HfTa2NbN4 in P-6m2, P-6m2 order with 20% unlike pairs by MACE-MPA-0 (machine-learned potential) → volume 10.9 Å³ per atom
RuB4 in Pnnm, +1.2% uniaxial strain along [100] by PET-OMAD-S (machine-learned potential) → volume 8.1 Å³ per atom
SnSi3O8 in P3 by PBEsol → volume 17.6 Å³ per atom
MgCu2 in I4/mmm, [100] axis strained uniaxially by -1.5% by PET-MAD-S 1.6 (machine-learned potential) → volume 13.8 Å³ per atom; vs expt.: unstrained MgCu2 (Fd-3m): volume = 14.42 Å³/atom (diffraction)
Ba2SnTiO6 in Amm2, -1% equibiaxial strain in (001) by rigid-ion Morse (force field) (remark: doubtful) → volume 13.3 Å³ per atom
β-nickel monoaluminide, [111] axis strained uniaxially by +2% by EAM (force field) → volume 13.5 Å³ per atom; vs expt.: unstrained NiAl (Pm-3m): volume = 11.96 Å³/atom (diffraction)
BaCr2As2 in I4/mmm by optB88-vdW → volume 21.8 Å³ per atom
Pr2CuO4 (praseodymium cuprate) in I4/mmm, [100] axis strained uniaxially by -3% by PBEsol → volume 12.7 Å³ per atom; vs expt.: unstrained Pr2CuO4 (I4/mmm): volume = 13.69 Å³/atom (diffraction)
Ca3Hg2 in P4/mbm by CHGNet 0.3.0 (machine-learned potential) → volume 30.9 Å³ per atom
ScGeBi3Se7 in P3m1 by r2SCAN+rVV10 → volume 26.9 Å³ per atom
Al2PSb in P4/mmm by PET-OMat-S (machine-learned potential) → volume 20.3 Å³ per atom
TaIrTe4 (tantalum iridium telluride) in Pmn2_1 by MACE-MPA-0+D3(BJ) (machine-learned potential) → volume 25.8 Å³ per atom